Computed values

With vdW-DF2, we obtain for cobalt(III) selenide (Co2Se3) (P21/m, #11) (uniaxially strained by -0.5% along [001]) a calculated bandgap of 0.00 eV.
Calculations on zinc-blende gallium antimonide with PBEsol yield a calculated bandgap of 0.00 eV. Experiment gives it a band gap of 0.81 eV (zinc blende, 0 K, low-temperature photoluminescence).
Calculations on Hg1 Pb1 Se1 Te1 (P2/m, #10) with HSE06 yield a calculated bandgap of 0.00 eV.
Calculations on Ge1 Ni4 Si3 Zr3 (Imm2, #44) (-3% (001) biaxial strain, out-of-plane dimension fixed) with r2SCAN yield a calculated bandgap of 0.00 eV.
With rVV10, we obtain for Re2 S1 Te7 V2 (P3m1, #156) a calculated bandgap of 0.00 eV.
Calculations on Cr4 In1 Te8 (F-43m, #216) (parallel spin configuration) with r2SCAN yield a calculated bandgap of 0.00 eV.
Calculations on As1 C2 Mg1 Ta4 (P-6m2, #187) with HSE06 yield a calculated bandgap of 0.00 eV.
Calculations on Au1 Rh1 (I41/amd, #141) with r2SCAN yield a calculated bandgap of 0.00 eV.
Calculations on Ba3 Hf1 O9 Sc2 (P-3m1, #164) (biaxially strained by -0.5% in the (0001) plane) with r2SCAN yield a calculated bandgap of 0.00 eV.
Calculations on Au1 Cu1 Pd2 Sn2 (P3m1, #156) (uniaxial [1-100] strain of +1%, laterally clamped) with HSE06 yield a calculated bandgap of 0.00 eV.
Calculations on TaNbPd6 (P-6m2) (+2% biaxial strain in the (11-20) plane, other dimensions held) with HSE06 yield a calculated bandgap of 0.00 eV.
With HSE06, we obtain for In2 Pd1 Rh1 (P4/mmm, #123) (P4/mmm (form 1) before relaxation) a calculated bandgap of 0.00 eV.